{"formula": "Bi₃AsSe₃", "sg": "P2₁/m", "xc": "MACE-MPA-0+D3(BJ) (machine-learned potential)", "K0 [GPa]": 41}
{"formula": "Mg₃Y₂Cu₂", "sg": "Cmmm", "xc": "PET-OMat-S (machine-learned potential)", "K0 [GPa]": 49}
{"formula": "IrGe4", "sg": "Ccce", "xc": "DFT-PBEsol", "K0 [GPa]": 114}
{"formula": "Zn₂SnGeAs₄", "sg": "I4̄", "xc": "DFT-PBEsol", "K0 [GPa]": 64}
{"formula": "Mg2Sc2Zr", "sg": "I4/mmm", "xc": "DFT-PBEsol", "K0 [GPa]": 55}
{"formula": "LaIn6", "sg": "P4/nbm", "xc": "MACE-MPA-0 (machine-learned potential)", "K0 [GPa]": 46}
{"formula": "CrAl₁₂", "sg": "Im3̄", "xc": "MACE-MPA-0 (machine-learned potential)", "K0 [GPa]": 82}
{"formula": "BaTiNiAs₂", "sg": "I4̄m2", "xc": "PET-OMat-S (machine-learned potential)", "K0 [GPa]": 60}
{"formula": "In₂TeS₅", "sg": "P1", "xc": "DFT-r2SCAN", "K0 [GPa]": 18}
{"formula": "FeRuZn₆", "sg": "Cmcm", "xc": "PET-OMat-S (machine-learned potential)", "remark": "not the ground state", "K0 [GPa]": 123}
{"formula": "CdGa₄O₇", "sg": "C2/c", "xc": "SevenNet-l3i5 (machine-learned potential)", "K0 [GPa]": 108}
{"formula": "zinc-blende GeC", "sg": "F4̄3m", "xc": "GFN1-xTB (tight binding)", "K0 [GPa]": 159}
{"formula": "MgNiSi", "sg": "P4/nmm", "xc": "DFT-PBEsol", "K0 [GPa]": 98}
{"formula": "CoCrP₂", "sg": "Pmc2₁", "xc": "DFT-PBEsol", "K0 [GPa]": 207}
{"formula": "Au₂Cu₂SnSb", "sg": "I4mm", "xc": "DFT-PBEsol", "K0 [GPa]": 109}
{"formula": "NbVMn2", "sg": "P4/mmm", "xc": "DFT-r2SCAN", "K0 [GPa]": 240}
{"formula": "Pd₃Cu₇", "sg": "C2/m", "xc": "DFT-PBEsol", "K0 [GPa]": 179}
{"formula": "Ru₃Ge", "sg": "P6₃/mmc", "xc": "DFT-PBEsol", "K0 [GPa]": 279}
{"formula": "MnGa₃", "sg": "P4₂/mnm", "xc": "MACE-MPA-0 (machine-learned potential)", "K0 [GPa]": 85}
{"formula": "Sr2Pd6Ga", "sg": "C2/m", "xc": "PET-OMAD-S (machine-learned potential)", "K0 [GPa]": 100}
{"formula": "Al₄SbP₃", "sg": "P4̄3m", "xc": "PET-MAD-S 1.6 (machine-learned potential)", "K0 [GPa]": 68}
{"formula": "CdSnO₃", "sg": "R3c", "xc": "SevenNet-0 (machine-learned potential)", "K0 [GPa]": 148, "observed": "CdSnO3 (phase not stated): bulk modulus = 185 GPa"}
{"formula": "Ti5WCo4", "sg": "P4/mmm", "xc": "EAM (force field)", "K0 [GPa]": 143}
{"formula": "ScBi₄SbTe₉", "sg": "Cm", "xc": "SevenNet-l3i5+D3(BJ) (machine-learned potential)", "K0 [GPa]": 35}
{"formula": "Zr₂Ru₃NiSiGe₂", "sg": "Pm", "xc": "PET-OMat-S (machine-learned potential)", "K0 [GPa]": 173}
{"formula": "AuCu₆In₂", "sg": "C2/m", "xc": "PET-OMat-S (machine-learned potential)", "K0 [GPa]": 112}
{"formula": "SiGe3S8", "sg": "I-42m", "xc": "rev-vdW-DF2", "K0 [GPa]": 33}
{"formula": "Mg12RhIn3", "sg": "P4/mmm", "xc": "DFT-PBEsol", "K0 [GPa]": 48}
{"formula": "La2O3", "sg": "R-3c", "xc": "MACE-MPA-0 (machine-learned potential)", "K0 [GPa]": 99, "observed": "La2O3 (P-3m1): bulk modulus = 113 GPa (powder, high-pressure equation of state)"}
{"formula": "Ti₄Hf₂Ir₄Co₂AlGa₃", "sg": "Fmm2", "xc": "PET-OMat-S (machine-learned potential)", "K0 [GPa]": 164}
{"formula": "LaMoO₄", "sg": "C2/c", "xc": "PET-OMat-S (machine-learned potential)", "K0 [GPa]": 122}
{"formula": "SrCaNi3", "sg": "P3m1", "xc": "PET-OMat-S (machine-learned potential)", "K0 [GPa]": 38}